First-principles data

| Compound | Symmetry | System | Theory | Remark | Result | measured |
|---|---|---|---|---|---|---|
| FeNiB | Ima2 | - | MACE-MPA-0 (machine-learned potential) | - | formation energy -0.25 eV per atom | - |
| t-lanthanum orthovanadate | - | nitrogen substitutional on oxygen (N(O)), 12.5% N-doped | PBEsol | - | net spin moment of the cell 1 μB; largest spin moment on one atom 0.502 μB | - |
| VSn2 | Fddd | (010) facet, film 4.7 angstroms in thickness | r2SCAN | - | density of states within about 0.2 eV of the Fermi level 0.857 states/eV per atom | - |
| PdNiSi2 | Pmn21 | (100) facet, film 3.4 angstroms in thickness | PBE | - | surface energy 1.37 J/m² | - |
| CoNiB2 | Pmn21 | (100) surface, 7.4 Å film | LDA | - | work function 5.49 eV | - |
| MoNbSe4 | P-6m2 | - | PBE+D3(BJ) | - | lattice constant a 3.349 Å; lattice constant c 12.59 Å | - |
| HfPtSi | Pnma | (001) facet, film 11.2 angstroms in thickness | r²SCAN+D3(BJ)-ATM | doubtful: it includes the strain energy of another functional's geometry | surface energy 2.74 J/m² | - |
| Ga2Al2N2AsP | P2 | antimony substitutional on phosphorus (SbP), 1 in every 4 substituted | PBE | - | substitution energy 2.02 eV | - |
| W4MoN5 | Amm2 | Zr substituting for W (site 3 of 4), 12.5% Zr | WC | - | density of states within about 0.4 eV of the Fermi level 0.474 states/eV per atom | - |
| Cd2ZnSe3 | I-4m2 | (100) facet, film 4.3 angstroms in thickness | PBE+D3(BJ) | - | calculated smallest direct gap 2.209 eV | bulk Cd2ZnSe3 (alloy, P63mc): band gap 1.99 eV (295 K, photoluminescence) |
| Co2PtAl | Pmmm | - | PBE | - | magnetic moment 0.64 μB per atom | - |
| ordered Zr0.5Ti0.5O2 | I-4m2 | bismuth substitutional on titanium (BiTi), doped at 1 in 5, biaxially strained by -1% in the (001) plane | PBEsol | - | lattice constant a 3.848 Å; lattice constant c 10.64 Å; mean distance from the doped site to its 6 nearest neighbours 2.189 Å; change in volume per atom 3.811 % | - |